Computed values

At the DFT (PBE) level, Al3P2As (No. 156) (under uniaxial strain of +1% in the [0001] direction) shows an E_strained − E_unstrained of 0.992 meV per atom and a uniaxial stress (+ tensile, − compressive) of 1.451 GPa. According to PET-OMAD-S (machine-learned potential), anti-NiAs-type niobium(III) nitride (biaxially strained by -3% in the (10-10) plane) has a mean atomic volume of 10.1 Å³/atom. As measured, unstrained NbN (P63/mmc) has a volume of 10.55 Å³/atom (diffraction). According to DFT-LDA, Ag2MnSnS4 (I-42m) has a mean atomic volume of 21.8 Å³/atom. According to PBEsol+D3(BJ), Rb4Si2GeCS2 (Cm) (+2.4% uniaxial strain along [100]) has a mean atomic volume of 25.9 Å³/atom. At the r2SCAN meta-GGA level, GaSnP2 (R-3m) (at 7.5 GPa) shows an a of 3.684 angstrom, a cell length c of 18.02 angstrom, a mass density of 5.890 g/cm3, a mean nearest-neighbour (NN) spacing of 2.572 angstrom and a mean P-site bond distance (CN = 6) of 2.605 angstrom. At the PET-MAD-S 1.6 (machine-learned potential) level, barium metatitanate (BaTiO3) (No. 221) (constrained to the PbTiO3 lattice) shows a speed of sound (longitudinal, polycrystalline) of 7.698 km/s, an isotropic aggregate V_S of 4.527 km/s and a Θ_D (elastic) of 649.2 K. Experimentally, unstrained BaTiO3 (P4mm) has a longitudinal speed of sound of 5470 m/s (298 K, poled ceramic, along poling axis, constant D (piezoelectrically stiffened)) and a transverse speed of sound of 3160 m/s (298 K, poled ceramic, constant D). According to DFT-LDA, Mo2SSe3 (P3m1) (+2.4% uniaxial strain along [0001]) has a harmonic average of the effective mass of holes over crystal directions of 1.320 mₑ. At the WC level, SnHgEr (No. 216) shows a net magnetization of 0.73 μ_B/atom. According to GFN1-xTB (tight binding), GeSi5 (C2/m) (-1% uniaxial strain along [010]) has a mean atomic volume of 22.3 Å³/atom. According to mBJ, wurtzite gallium monophosphide has a calculated electronic band gap of 2.30 eV. In experiments on GaP (P63mc), the band gap is 2.19 eV (nanostructure, film, 10 K, photoluminescence excitation). At the DFT (PBE) level, BaSrHfNbO6 (F-43m) shows a mass density of 6.950 g/cm3, a mean nearest-neighbour (NN) spacing of 2.220 angstrom, an a of 8.272 angstrom and a mean Nb-site bond distance (CN = 6) of 2.036 angstrom. According to DFT (PBE), WTeO3Se3 (No. 35) (at 4 gigapascals) has a DOS near E_F (about ±0.2 eV) of 0.470 states/eV per atom. At the DFT (PBEsol) level, Pd2TeSeS2 (No. 7) (remark: doubtful: it relaxed to a cell whose proportions differ from the given one's by over 8%) shows a mean atomic volume of 21.1 Å³/atom. At the PET-MAD-S 1.6 (machine-learned potential) level, TlTi5Se8 (C2/m) (at 3 GPa) shows a mean atomic volume of 20.5 Å³/atom. Experiment gives TlTi5Se8 (C2/m) at ambient pressure a volume of 21.22 Å³/atom (diffraction). According to MACE-MPA-0 (machine-learned potential), gallium monoarsenide (GaAs) (No. 166) has a mean atomic volume of 23.8 Å³/atom. Experimentally, GaAs (F-43m) has a volume of 22.59 Å³/atom (diffraction). According to optB88-vdW, quicksilver (Hg) (No. 139) has a DOS near E_F (about ±0.4 eV) of 0.179 states/eV per atom and a ΔE relative to P6/mmm of -4.21 meV per atom. According to DFT (PBEsol), Nb3Hf3C4 (No. 156) has a mean atomic volume of 13.9 Å³/atom. At the DFT (PBEsol) level, CuPt-ordered GaAlAs2 shows a calculated electronic band gap of 0.81 eV. According to HSE06@PBE, HgMgAs2O7 (No. 5) has a calculated minimum vertical band gap of 3.498 eV. At the DFT (PBE) level, BiMnK (No. 129) shows a net magnetization of 0.00 μ_B/atom. According to HSE06@PBE, Ta2LiKO6 (No. 146) has a calculated electronic band gap of 4.67 eV. According to HSE06 hybrid DFT, GaSc5Y2N8 (No. 123) (biaxially strained by +2% in the (001) plane) has a calculated minimum vertical band gap of 1.119 eV. At the r2SCAN meta-GGA level, Ga4InSb5 (No. 44) shows a calculated electronic band gap of 0.00 eV. According to PET-MAD-S 1.6 (machine-learned potential), MoNbTaP3 (No. 156) has a K_0 of 176 GPa. According to rSCAN, YLaCF (No. 160) has a Fermi-level density of states of 0.373 states/eV per atom and a mean Fermi velocity ⟨v_F⟩ of 5.107 10⁵ m/s. According to PET-OMat-S (machine-learned potential), germanium (Ge) (No. 206) (biaxially strained by -1.5% in the (110) plane) has an E_strained − E_unstrained of 3.396 meV per atom and a mean in-plane stress σ_∥ (positive = tensile) of -1.795 GPa. According to SCAN, Mo2Ni (No. 225) has a DOS near E_F (about ±0.2 eV) of 1.247 states/eV per atom. At the SevenNet-l3i5 (machine-learned potential) level, Zr3O (No. 182) shows a formation energy per atom of -1.37 eV per atom. According to DFT (PBE), Co6MoNb (No. 187) (under uniaxial strain of -1.5% in the [0001] direction) has an a of 5.151 angstrom, a cell length c of 4.054 angstrom, a mass density of 9.667 g/cm3, a mean nearest-neighbour (NN) spacing of 2.482 angstrom, a distance from cobalt to the closest atom in its first coordination shell of 2.440 angstrom and a largest Co–ligand distance in the first coordination shell of 2.712 angstrom. According to DFT (PBEsol), Pb3Ca (No. 221) has a mean atomic volume of 28.7 Å³/atom. In the lab, it shows a volume of 29.25 Å³/atom (diffraction). According to revPBE+D3(BJ), AlB5N6 (R32) (+2% biaxial strain in the (0001) plane, other dimensions held) has an effective mass of electrons of 0.98 mₑ. At the r²SCAN+D3(BJ) level, AlGaIn2S6 (No. 187) (remark: doubtful: it includes the strain energy of another functional's geometry) shows a formation energy per atom of -0.87 eV per atom.